## cubic Kr (Fm3̄m, no. 225)
LDA results
volume: 37.8 Å³ per atom

## V7Cr6 (R-3m)
MACE-MPA-0 (machine-learned potential) results
volume: 12.8 Å³ per atom

## rhombohedral Mn₂CuC (R3̄m, no. 166)
PBEsol results
volume: 10.5 Å³ per atom

## monoclinic LaCe₂Sn₃Bi₆ (C2/m, no. 12)
MACE-MPA-0 (machine-learned potential) results
volume: 29.6 Å³ per atom

## MgNa2SnTe4 (I-4)
PBEsol results
volume: 36.0 Å³ per atom

## cubic LiTiPtGa (F4̄3m, no. 216)
TPSS results
volume: 14.2 Å³ per atom

## monoclinic NaLa₂TlSe₃S (Pm, no. 6)
HSE06 results
volume: 30.2 Å³ per atom

## PuB6 (P4/mmm)
rVV10 results
volume: 9.9 Å³ per atom
experiment: PuB6 (Pm-3m): volume = 10.14 Å³/atom (diffraction)

## tetragonal MgPt₂Ni (P4/mmm, no. 123), ferromagnetically ordered
r2SCAN results
volume: 14.1 Å³ per atom

## tetragonal Mo₄TaN₄ (I4/m, no. 87)
SOGGA11 results
volume: 10.7 Å³ per atom

## orthorhombic Ti₂V₂CN₃ (Cmmm, no. 65), under uniaxial strain of +1.2% in the [001] direction
r2SCAN results
volume: 9.3 Å³ per atom

## Lu2OS2 (P21/c)
SevenNet-0 (machine-learned potential) results
volume: 18.2 Å³ per atom

## tetragonal NbMoAl₆ (P4/mmm, no. 123), under uniaxial strain of -1.5% in the [001] direction
r2SCAN results
volume: 15.2 Å³ per atom

## MgAl (C2/m)
PBEsol results
volume: 19.1 Å³ per atom

## hexagonal SrHfO₃ (P6₃/mmc, no. 194)
r2SCAN results
volume: 14.4 Å³ per atom

## monoclinic HgGeTe (C2/m, no. 12), at 1.5 GPa
SevenNet-l3i5 (machine-learned potential) results
remark: doubtful: it relaxed to a cell whose proportions differ from the given one's by over 8%
volume: 30.4 Å³ per atom